First-principles data

formula; symmetry; theory; remark; result; expt.
Sn₄PtIr; No. 123; vdW-DF; -; volume 24 Å^3/atom; -
Ti₃Ta₂HfN₆; No. 187; r2SCAN+SOC; -; enthalpy of formation -1.6 eV/atom; -
LaAgPt2Zn2; Cccm; SevenNet-0 (machine-learned potential); -; volume 19 Å^3/atom; -
In₂Al₂PBi₃; No. 115; DFT-PBEsol; -; "elastic stiffness c44 25.61 GPa; ν (Hill average) 0.305; longitudinal sound velocity v_l (polycrystalline) 3.410 km s⁻¹; polycrystalline transverse sound velocity 1.807 km s⁻¹; Debye temperature (elastic) 190.2 K"; -
Ga₂Ti₆O; No. 225; MACE-MPA-0 (machine-learned potential); -; lowest optical-branch frequency at the BZ center (negative for an imaginary mode) 100.1 1/cm; -
Zn₃CdS₂Se₂; No. 156; AM05+U; -; volume 22 Å^3/atom; -
InNi₂F₈; No. 12; DFT (LDA); not the ground state; theoretical bandgap energy 0.0 eV; -
AuKSe; No. 62; DFT-PBEsol; -; volume 32 Å^3/atom; AuKSe (Cmcm): volume = 29.27 Å³/atom (diffraction)
NbTa₃CN₃; No. 6; DFT-r2SCAN; -; "electron-phonon coupling constant λ 0.324; electronic MFP λ_e (T = 300 K) 5.732 nm"; -
ZnAgAuPt; No. 99; DFT-r2SCAN; -; "300 K lattice-scattering resistivity in the basal plane 4.155 μΩ·cm; c-axis ρ_e-ph at 300 K 4.170 μΩ·cm; electron-phonon coupling constant λ 0.202; electronic MFP λ_e (T = 300 K) 27.21 nm"; -
ZnIn₂Ba₃; No. 123; AM05; doubtful; near-Fermi-level density of states (DOS, window half-width ≈ 0.2 eV) 0.768 states/eV per atom; -
NiCuP; No. 216; RPA@r2SCAN; -; enthalpy of formation -0.2 eV/atom; -